formula & space group & case & method & remark & volume per atom [Å³/atom] & experiment \\
\hline
RuCoNi & I4mm, tetragonal & - & DFT-PBEsol & - & 11.4 & - \\
TaVO5 & P2/m, monoclinic & - & DFT-PBE & doubtful: it relaxed to a cell whose proportions differ from the given one's by over 8% & 16.0 & TaVO5 (Pnma): volume 16.19 Å³/atom (diffraction) \\
WNb & Pm-3m, cubic & at 16 GPa & DFT-r2SCAN & - & 15.9 & - \\
Pt2NiCu & P-6m2 & - & SevenNet-0 (machine-learned potential) & - & 13.9 & - \\
TaNbC2 & P-6 & - & DFT-PBEsol & - & 11.9 & - \\
BiAs & P63mc & - & DFT-PBE & - & 35.6 & - \\
PbGe & F-43m, cubic & - & optB86b-vdW & - & 33.0 & - \\
MgCo6Ge3Si3 & P-6m2 & - & PET-OMAD-S (machine-learned potential) & - & 12.1 & - \\
WGeSi2O8 & Pmmm, orthorhombic & - & DFT-r2SCAN & - & 9.2 & - \\
MgPd6Au & P4/mmm & +4.5% biaxial strain in the (110) plane & EAM (force field) & - & 16.5 & - \\
cubic perovskite cesium tin trichloride & - & - & DFT (LDA) & - & 31.8 & volume 33.35 Å³/atom (diffraction) \\
CdSn2ZnO4 & Imm2, orthorhombic & at 3 GPa & rev-vdW-DF2 & - & 15.6 & - \\